First-principles data

CsAuZnTe2 (C2/m), Hg substituting for Zn, 1 in 6; HSE06; calculated largest E_g near the Fermi energy: 1.846 eV; calculated energy gap between occupied and unoccupied states: 1.846 eV
Cd5Se3Te2 (I-4m2), neutral point defect V_Cd (site 2 of 3), 30-atom cell; LDA; calculated largest E_g near the Fermi energy: 0.588 eV; calculated energy gap between occupied and unoccupied states: 0.000 eV; vs experimental value: CdSe0.6Te0.4 (hexagonal, P63mc): band gap = 1.55 eV (film, optical absorption)
Hf2Se6Ti, 2D sheet; r2SCAN+D3(BJ)-ATM; calculated largest E_g near the Fermi energy: 0.463 eV; calculated energy gap between occupied and unoccupied states: 0.463 eV
Hg2MgSTe2 (Cm), point defect Se_Te (next to 3 Hg and 1 Mg), 1 in 12; DD-r2SCANH; calculated largest E_g near the Fermi energy: 0.924 eV; calculated energy gap between occupied and unoccupied states: 0.924 eV
SrS3 (Aea2); PBEsol; calculated largest E_g near the Fermi energy: 0.851 eV; calculated energy gap between occupied and unoccupied states: 0.851 eV
AgNa2P (Cmcm), neutral point defect Ag_i, 32-atom cell; HSE06; calculated largest E_g near the Fermi energy: 1.196 eV; calculated energy gap between occupied and unoccupied states: 0.000 eV
K2S5Sn2 (C2/c), neutral point defect V_S (site 2 of 3), 36-atom cell; r2SCAN; calculated largest E_g near the Fermi energy: 1.240 eV; calculated energy gap between occupied and unoccupied states: 1.240 eV; vs experimental value: undoped K2S5Sn2 (monoclinic, C2/c): band gap = 2.36 eV
Hf4S6Se4Zr (P3m1), neutral point defect Zr_Hf (site 2 of 4), 45-atom cell; HSE06+D3(BJ); calculated largest E_g near the Fermi energy: 1.256 eV; calculated energy gap between occupied and unoccupied states: 1.256 eV
AsGaIn5P5 (Cm), point defect Al_In (site 1 of 5), 1 in 15; HSE06; calculated largest E_g near the Fermi energy: 1.383 eV; calculated energy gap between occupied and unoccupied states: 1.383 eV
Ag2MnF5 (C2/c), Hg substituting for Ag, 1 in 8; MS0; calculated largest E_g near the Fermi energy: 1.337 eV; calculated energy gap between occupied and unoccupied states: 1.337 eV
In6S2Se3Te (P3m1), point defect P_S (site 1 of 2), 12.5% P; DD-RSH-CAM; calculated largest E_g near the Fermi energy: 0.557 eV; calculated energy gap between occupied and unoccupied states: 0.327 eV; total spin moment per cell: 1 μ_B; max. atomic spin moment m_s: 0.347 μ_B
Li3TaO4 (P2/c), neutral Li vacancy (site 6 of 6), 48-atom cell; r2SCAN; calculated largest E_g near the Fermi energy: 4.806 eV; calculated energy gap between occupied and unoccupied states: 0.000 eV; vs experimental value: undoped Li3TaO4 (alloy, Fm-3m): band gap = 4.65 eV